DFT results

When FeSi2 in Cmce is calculated with DFT-r2SCAN, the average volume per atom is 12.2 A^3/atom. Measurements on it find a volume of 12.54 Å³/atom (diffraction).
We ran LAK on Ba6SbB3S12 in P2_1/c and found that its average volume per atom is 27.0 A^3/atom. When Ba6SbB3S12 (P21/c) is measured, the volume is 25.59 Å³/atom (293 K, diffraction).
We ran HSE06+D3 on alpha-quartz GeO2 in P3_121 and found that its average volume per atom is 13.4 A^3/atom. Measurements on it find a volume of 13.54 Å³/atom (298 K, diffraction).
When epsilon-CoSi is calculated with vdW-DF-cx, the average volume per atom is 10.7 A^3/atom.
When 1T-TiS2 is calculated with PET-MAD (a learned potential that was trained on r²SCAN), at its own relaxed structure and not DFT's, the average volume per atom is 20.4 A^3/atom. Measurements on TiS2 (P-3m1) find a volume of 19.14 Å³/atom (diffraction).
We ran revTPSS on CdI2-type VCl2 (remark: it relaxed far from the starting structure) and found that its average volume per atom is 27.4 A^3/atom.
We ran PET-OMat (a learned potential that was trained on PBE), at its own relaxed structure and not DFT's on Ca(OH)2 in P-3m1 and found that its average volume per atom is 11.2 A^3/atom. In experiments on it, the volume is 10.96 Å³/atom (diffraction).
We ran RPBE on B33 HfPt and found that its average volume per atom is 19.4 A^3/atom. When HfPt (Pm-3m) is measured, the volume is 16.85 Å³/atom (diffraction).
When Tm2CdS4 in Fd-3m is calculated with PBE0, the average volume per atom is 24.6 A^3/atom.
We ran DFT-r2SCAN on LaNi12B6 in Cmc2_1 and found that its average volume per atom is 10.2 A^3/atom. In experiments on it, the volume is 10.37 Å³/atom (diffraction).
We ran RPBE on K3Nb2AsSe11 in Cc (remark: it relaxed far from the starting structure) and found that its average volume per atom is 33.9 A^3/atom. When it is measured, the volume is 27.76 Å³/atom (diffraction).
When Rb2ZrF6 in P-3m1 is calculated with B3LYP, the average volume per atom is 18.6 A^3/atom. Experiment gives it a volume of 17.60 Å³/atom (diffraction).
We ran PET-MAD (a learned potential that was trained on r²SCAN), at its own relaxed structure and not DFT's on B2 TiRu in Pm-3m and found that its average volume per atom is 14.5 A^3/atom. When it is measured, the volume is 14.42 Å³/atom (diffraction).
When defect stannite HgIn2Te4 is calculated with vdW-DF3-opt2, the average volume per atom is 35.1 A^3/atom. Experimentally, HgIn2Te4 (I-4) has a volume of 33.81 Å³/atom (diffraction).
When tetragonal TlS in I4/mcm is calculated with BEEF-vdW, the average volume per atom is 28.7 A^3/atom. Measurements on TlS (I4/mcm) find a volume of 25.76 Å³/atom (diffraction).
When CaB6 in Pm-3m is calculated with DFT-r2SCAN, the average volume per atom is 10.1 A^3/atom. Measurements on it find a volume of 10.17 Å³/atom (diffraction).
When uvarovite garnet Ca3Cr2Si3O12 is calculated with revTPSS, the average volume per atom is 10.9 A^3/atom. In the lab, it shows a volume of 10.79 Å³/atom (diffraction).
When alpha-Bi2O3 in P2_1/c is calculated with LAK, the average volume per atom is 17.7 A^3/atom. Experimentally, it has a volume of 16.51 Å³/atom (diffraction).
We ran HSEsol on Y2Mo4O15 in P2_1/c and found that its average volume per atom is 15.6 A^3/atom. Experimentally, it has a volume of 15.79 Å³/atom (293 K, diffraction).
We ran B3LYP on BiCu3O2(SeO3)2Cl in Pmmn and found that its average volume per atom is 15.6 A^3/atom. Measurements on BiCu3O2(SeO3)2Cl (Pmmn) find a volume of 14.73 Å³/atom (diffraction).
When Heusler Ni2HfGa is calculated with r²SCAN+D3, the average volume per atom is 13.5 A^3/atom. In experiments on it, the volume is 13.81 Å³/atom (diffraction).
We ran DFT-PBE on AlI3 in P2_1/c and found that its average volume per atom is 54.8 A^3/atom. As measured, AlI3 (P21/c) has a volume of 41.17 Å³/atom (diffraction).
We ran DFT-r2SCAN on Heusler Co2TiSn in Fm-3m and found that its average volume per atom is 13.9 A^3/atom. In the lab, Co2TiSn (Fm-3m) shows a volume of 13.96 Å³/atom (diffraction).
We ran optB88-vdW on Fe2BP3O12 in P63/m and found that its average volume per atom is 11.6 A^3/atom. Experimentally, Fe2BP3O12 (P63/m) has a volume of 11.49 Å³/atom (293 K, diffraction).
When triclinic CuWO4 in P-1 is calculated with BLYP, the average volume per atom is 12.9 A^3/atom. Experiment gives CuWO4 (P-1) a volume of 11.10 Å³/atom (diffraction).
When potassium blue bronze (K3Mo10O30) is calculated with r²SCANh, the average volume per atom is 14.1 A^3/atom. In experiments on it, the volume is 14.08 Å³/atom (diffraction).
We ran r²SCANh on Heusler Rh2CuSn in Fm-3m and found that its average volume per atom is 14.4 A^3/atom. As measured, Rh2CuSn (Fm-3m) has a volume of 14.51 Å³/atom (diffraction).
When Y5Sn3 in P6_3/mcm is calculated with vdW-DF3-opt2, the average volume per atom is 27.9 A^3/atom. Experimentally, it has a volume of 28.03 Å³/atom (diffraction).
We ran DFT-PBE on α-MgH2 in P4_2/mnm and found that its average volume per atom is 10.2 A^3/atom. In the lab, it shows a volume of 10.27 Å³/atom (diffraction).
When monoclinic CuF2 is calculated with rVV10, the average volume per atom is 12.0 A^3/atom. When CuF2 (P21/c) is measured, the volume is 11.57 Å³/atom (diffraction).
We ran DFT-r2SCAN on Na2CdGe2S6 in Cc and found that its average volume per atom is 24.3 A^3/atom. Experimentally, Na2CdGe2S6 (Cc) has a volume of 23.99 Å³/atom (296 K, diffraction).
When ilmenite NiTiO3 in R-3 is calculated with DFT-r2SCAN, the average volume per atom is 10.0 A^3/atom. In the lab, it shows a volume of 10.08 Å³/atom (diffraction).